DFT results

Experimentally, unstrained BaFCl (P4/nmm) has a volume of 23.25 Å³/atom (diffraction).
Task: estimate the MACE-MPA-0+D3(BJ) (machine-learned potential) result for BaFCl (space group #129) (+0.75% biaxial strain in the (001) plane).
Answer: V/N 24 Å³/atom